DFT results

compound; space group; system; measured; method; remark; result
GaZr2P; R-3m; -; -; r²SCAN; -; "electronic density of states near the Fermi level (within about 0.2 eV) 0.241 states/eV per atom; mean magnitude of the group velocity on the Fermi surface 3.887 10⁵ m/s; unscreened plasma energy averaged over polarisation directions 1.899 eV; basal-plane Drude plasma energy ħω_p 1.980 eV; c-axis Drude plasma frequency 1.725 eV; orientation-averaged ρλ product 60.13 10⁻¹⁶ Ω m²"
TiRh3In2; P4/mmm; -; -; MACE-MPA-0 (machine-learned potential); without LO-TO splitting; maximum zone-center phonon frequency (no LO-TO splitting) 200 cm^-1
Ti4PAsBiSb; P2/m; -3% biaxial strain in the (001) plane; -; LAK; -; electronic density of states near the Fermi level (within about 0.2 eV) 0.622 states/eV per atom
ordered Mg0.8Zn0.2O; R-3m; at 6 GPa; -; HSE; -; theoretical band gap Eg 5.57 eV
Cd3MgSeTe3; P3m1; -; -; PBEsol+D3(BJ); -; formation energy -0.43 eV atom⁻¹
LiNaTe; P42/mmc; -; -; GGA-PBEsol; -; elastic Debye temperature θD 206.8 K
PbMgF6; Fm-3m; -; -; HSE06+BSE; -; "EB of the lowest-lying direct exciton 2.421 eV; first bright exciton energy EX 3.420 eV; refractive index at λ = 589 nm from the Bethe–Salpeter equation 1.544"
LaNa2CsBr6; R3; -; -; PET-OMat-S (machine-learned potential); -; "GH 4.70 GPa; modulus of elasticity (Hill average) 12.40 GPa; second-order elastic constant C11 17.60 GPa; second-order elastic constant C12 9.22 GPa; second-order elastic constant C13 7.56 GPa; second-order elastic constant C33 18.02 GPa"
InTiLa2O6; R-3; -; -; MS-PBEl; doubtful: it includes the strain energy of another functional's geometry; formation energy -2.81 eV atom⁻¹
PtTiNb2S8; P3m1; -; -; r2SCAN+D3(BJ)-ATM; -; mean atomic volume 19.5 Å^3/atom
GeB2ZrS3O3; P1; -; -; PBE0-1/3; -; mean atomic volume 17.5 Å^3/atom
PdTiHf; P4/nmm; -; -; HISS+SOC; -; theoretical band gap Eg 0.00 eV
GaIn4P4As; I-4m2; at 1 GPa; -; rMS-RPBEl; -; mean atomic volume 25.3 Å^3/atom
YbK2Cl4; I4/mmm; -; -; r²SCAN; -; formation energy -2.37 eV atom⁻¹
BiNa2Cs; R-3m; -; -; rev-vdW-DF2; doubtful: it includes the strain energy of another functional's geometry; formation energy -0.39 eV atom⁻¹
Ni3CoTa2; R-3m; -; -; r2SCAN+rVV10; -; electronic density of states near the Fermi level (within about 0.2 eV) 1.143 states/eV per atom
Ru2O5; C2/m; -; -; GGA-PBEsol; -; "electronic density of states near the Fermi level (within about 0.2 eV) 0.391 states/eV per atom; GH 52.95 GPa; modulus of elasticity (Hill average) 140.2 GPa; VRH Poisson's ratio 0.324; polycrystalline longitudinal elastic wave velocity vl 6.175 km/s; vt (polycrystal) 3.153 km/s"
In4CsI5; I4/m; -; -; HSE; -; theoretical Eg (direct) 2.523 eV
Cs2RbInF6; R-3; -; -; r²SCAN; -; mean atomic volume 21.1 Å^3/atom
Hg2Cd3S2Te3; Imm2; -; -; HSE; -; electron effective mass m* 0.08 mₑ
normal spinel SnZn2O4; -; using the Zn2PbO4 cell parameters; unstrained SnZn2O4 (inverse spinel, Fd-3m): highest zone-centre phonon 667 cm⁻¹ (ceramic, 300 K, Raman spectroscopy); PBEsol+U+SOC; without LO-TO splitting; maximum zone-center phonon frequency (no LO-TO splitting) 634 cm^-1
PdKO6Br; P312; -; -; evGW0@PBEsol; -; theoretical Eg (direct) 3.462 eV
AlB3N4; Pm; uniaxially strained by -1.5% along [001], zero transverse strain; -; GFN1-xTB (tight binding); -; "strain-induced change in total energy 1.244 meV/atom; uniaxial stress (+ tensile, − compressive) -3.374 GPa"
GaAlPBi; P3m1; on the lattice of GaAlPSb; -; vdW-DF3-opt2; -; theoretical band gap Eg 0.00 eV
SnZrBa2O6; Fm-3m; -; -; PET-OMAD-S (machine-learned potential); without LO-TO splitting; maximum zone-center phonon frequency (no LO-TO splitting) 753 cm^-1
GaIrRuV; F-43m; -; -; r2SCAN+rVV10; -; total magnetic moment per atom 0.25 Bohr magnetons per atom
ordered Rb0.8Cs0.2H; R-3m; -; -; r2SCAN+D4; -; ε(0) 7.6
SnTi2; P63/mmc; -; -; DFT-LDA; -; min. optical phonon freq. at Γ (imag. as negative) 71.63 cm^-1
Ca2GeP2; Cmc21; -; -; SCAN; doubtful: it includes the strain energy of another functional's geometry; formation energy -0.91 eV atom⁻¹
AgHfSc2; P4/mmm; -; -; r²SCAN; -; room-temperature resistivity 40.5 uOhm cm
Ni2Fe4Ti3Hf3; I4/mmm; -; -; HSE; -; formation energy 0.00 eV atom⁻¹
ordered HgSe0.5Te0.5; Pmm2; -; -; ωB97X; doubtful: the run may have ended in a false, metastable or unconverged electronic or spin state; theoretical band gap Eg 1.45 eV